Simulation summary

## Sr4H3F5 in P-43m
PET-MAD-S 1.6 (machine-learned potential) results
polycrystalline shear modulus in the Voigt-Reuss-Hill approximation: 33.57 GPa
VRH Young's modulus: 84.61 GPa
max. Γ phonon freq. (computed cell): 928.7 cm^-1
formation energy referenced to the Fm-3m phases of SrF2 and SrH2: -2.015 meV/atom
ν_VRH: 0.260
vL (polycrystal): 5.194 km/s

## FeAlF5 in Immm
GGA-PBEsol results
highest spin magnetic moment among all atomic sites: 3.563 μB

## TaTiO4 in Cmmm, (010) surface, 10.2 Å film
GGA-PBE results
net magnetization: 0.1 μB per atom

## MgCdI4, point defect V_I^{0} (next to 2 Cd and 1 Mg) in a sheet, 36-atom cell
GGA-PBEsol results
thickness between the outermost atoms: 3.576 angstrom
mean outward relaxation of the nearest neighbours around the defect: 0.328 angstrom
largest displacement magnitude among host-lattice atoms: 0.365 angstrom

## (11-20)-oriented HfNbCN surface in R3m, 7.9 Å film
rev-vdW-DF2 results
remark: doubtful: it includes the strain energy of another functional's geometry
γ_surf: 3.4 J m⁻²

## (1 0 0)-oriented LaTeF surface in P4/nmm, 4.3 Å film
HSE results
calculated band-gap energy: 2.9 eV

## Be2TeSe in Cm
GGA-PBE results
E_form: -0.6 eV per atom

## Bi3SbTe6, sheet
LDA results
ionization potential (IP): 5.4 eV

## (1 0 0)-oriented Ga3As2Sb surface in C2, 6.2 Å film
GGA-PBEsol results
calculated direct gap Eg,dir: 0.199 eV

## ZrPbPBr in Pmn21, sheet, 1 layer
PBE+D3(BJ) results
energy of cleavage: 0.4 J m⁻²

## PtPdTe2Se2 in Pm, 2D form, 1 layer
vdW-DF-cx results
remark: doubtful
ionization potential (IP): 5.6 eV

## KInSn in F-43m, neutral Sn-on-In antisite, 24-atom cell, from the pure elements
GGA-PBE results
formation enthalpy: 0.0 eV

## zinc-blende germanium carbide
GGA-PBE results
theoretical density: 5.749 g/cc
mean NN distance: 1.995 angstrom
average distance from C to its 4 nearest neighbors: 1.995 angstrom
average distance from Ge to its 4 nearest neighbors: 1.995 angstrom

## cobalt metal, slab model of the (10-10) surface, about 11 Å thick, with Rh for the outermost Co
GGA-PBE results
electronic DOS in a window of about ±0.2 eV centered on the Fermi energy: 1.030 states/eV per atom
spin polarization near EF: -46.56 %
highest spin magnetic moment among all atomic sites: 1.762 μB

## GST-124 in R3m, 2D form, 1 layer
HSE results
remark: doubtful
ionization potential (IP): 4.7 eV

## Li3In2CoO6 in C2/m
r²SCAN results
formation energy referenced to the R-3m phases of LiCoO2 and LiInO2: 35.88 meV/atom

## Sb2Se2Te in R3m, 2D form, 1 layer
GGA-PBE results
remark: doubtful
E_vac − E_CBM: 3.9 eV

## (11-20)-oriented hexagonal zinc monosulfide surface, 7.6 Å film
GGA-PBEsol results
E_vac − E_CBM: 3.5 eV
observed: ZnS (zincblende, F-43m): electron affinity = 3.9 eV

## BaTaS3 in P63/mmc
GGA-PBEsol results
atomic volume: 23 A^3/atom
observed: volume = 23.31 Å³/atom (diffraction)

## (11-20)-oriented WC-type niobium(III) nitride surface in P-6m2, 4.4 Å film
GGA-PBE results
work function Φ: 3.8 eV
observed: NbN (phase not stated): work function = 3.92 eV

## Zn2CdS3 in Cmc21, (100) surface, 17.8 Å film
r²SCAN results
γ_surf: 0.5 J m⁻²

## LaAu2 in P6/mmm, (10-11) surface, 10.8 Å film
GGA-PBEsol results
work function Φ: 3.3 eV

## (11-20)-oriented In3PAs2 surface in P3m1, 4.3 Å film
PET-OMAD-S (machine-learned potential) results
γ_surf: 0.5 J m⁻²

## rock-salt PbTe in Fm-3m, neutral Li interstitial, 32-atom cell
revPBE results
calculated widest DOS gap near the Fermi level EF: 0.687 eV
calculated energy separation between the highest filled and lowest empty states: 0.000 eV
observed: undoped PbTe (rock salt, Fm-3m): band gap = 0.19 eV (4 K, earlier experiment)